Simulation summary

TiMoZn4 (space group P4/mmm) | DFT (PBEsol) (remark: without LO-TO splitting) | highest Γ-point phonon frequency 242 cm^-1
orthorhombic VW3N4 (space group #38), in the TaW3N4 lattice | HSE06 hybrid DFT | calculated E_gap 0.00 eV
Lu2SiS (space group R-3m), on the lattice of Sc2SiS | HSE06 hybrid DFT | density of states within about 0.2 eV of the Fermi energy 0.245 states/eV per atom | mean Fermi speed 5.722 10⁵ m/s
trigonal LiI (lithium iodide) (space group #164), uniaxial strain ε = -1% along [1-100] | rVV10 (remark: without LO-TO splitting) | highest Γ-point phonon frequency 292 cm^-1; vs observed: LiI (Fm-3m): highest zone-centre phonon 144 cm⁻¹ (film, far-infrared transmission)
monoclinic Mg2Zn2STe3 (space group #6) | r2SCAN meta-GGA | crystal density 4.334 g/cc | mean distance to the closest neighbouring atom 2.566 Å | unit-cell parameter a 7.422 Å | unit cell dimension b 4.307 Å | unit-cell edge length c 7.530 Å | lattice angle β of the conventional cell 109.0 deg
tetragonal Sc2TiGaC (space group #123) | MACE-MPA-0 (machine-learned potential) | formation energy -0.64 eV atom⁻¹
orthorhombic Al3NP2 (space group #44) | r2SCAN meta-GGA | formation energy -0.88 eV atom⁻¹
monoclinic ScLaO3 (space group #15) | DFT (PBEsol) | V/N 13.1 Å³/atom; vs observed: ScLaO3 (Pnma): volume 13.31 Å³/atom (diffraction)